First-principles data

[HSE06 hybrid DFT] Ca2Rh2Mg (space group Immm) (remark: without LO-TO splitting): highest zone-center phonon frequency = 303 cm⁻¹
[DFT (PBEsol)] calcium wolframate (CaWO4) (space group P2/c, #13): static dielectric constant = 14.7 [experiment: CaWO4 (I41/a): static permittivity 10.7 (powder, microwave permittivity measurement)]
[r2SCAN+rVV10] AlInCu2Au2Ti2 (space group P-4m2, #115): calculated band gap = 0.00 eV
[r2SCAN meta-GGA] HgW8 (space group I4/mmm, #139), +2.4% uniaxial strain parallel to [001]: calculated band gap = 0.00 eV
[optB88-vdW] lanthanum oxide bromide (LaOBr) (space group P4/nmm, #129): calculated smallest direct gap = 3.808 eV [experiment: optical gap 5.35 eV (powder, diffuse reflectance edge)]
[GLLB-SC] Al3P2Sb (space group I-4m2), +1% biaxial strain in the (001) plane: calculated band gap = 1.90 eV
[HSE06 hybrid DFT] AlLa2Si (space group Amm2, #38): formation energy = -0.70 eV per atom
[SCAN] In6P5As (space group P-4m2, #115) (remark: doubtful: it includes the strain energy of another functional's geometry): formation energy = -0.33 eV per atom
[HSE06 hybrid DFT] Cu3AgO2 (space group P2, #3): calculated smallest direct gap = 1.713 eV
[DFT-LDA] InCuSiTe4 (space group I-4, #82): calculated band gap = 0.86 eV
[DFT-LDA] SnGe5Se5Te (space group P3m1, #156) (remark: without LO-TO splitting): highest zone-center phonon frequency = 199 cm⁻¹
[DFT (PBEsol)] TlRb2PO4 (space group Imm2, #44): volume = 18.7 Å³ per atom
[DFT (PBEsol)] GaInCu2Te4 (space group I-4, #82), +0.75% equibiaxial strain in (110): lowest optical phonon at the zone centre (negative if imaginary) = 52.17 cm⁻¹
[BEEF-vdW] BaCF (space group C2/m, #12): mean electron effective mass = 0.97 electron masses
[HSE06 hybrid DFT] Mo2Ti3 (space group R-3m, #166), -1% equibiaxial strain in (0001): lowest optical phonon at the zone centre (negative if imaginary) = 151.7 cm⁻¹
[DFT-LDA] PbTiZrS2 (space group Cmcm, #63): density of states within about 0.2 eV of the Fermi level = 0.682 states/eV per atom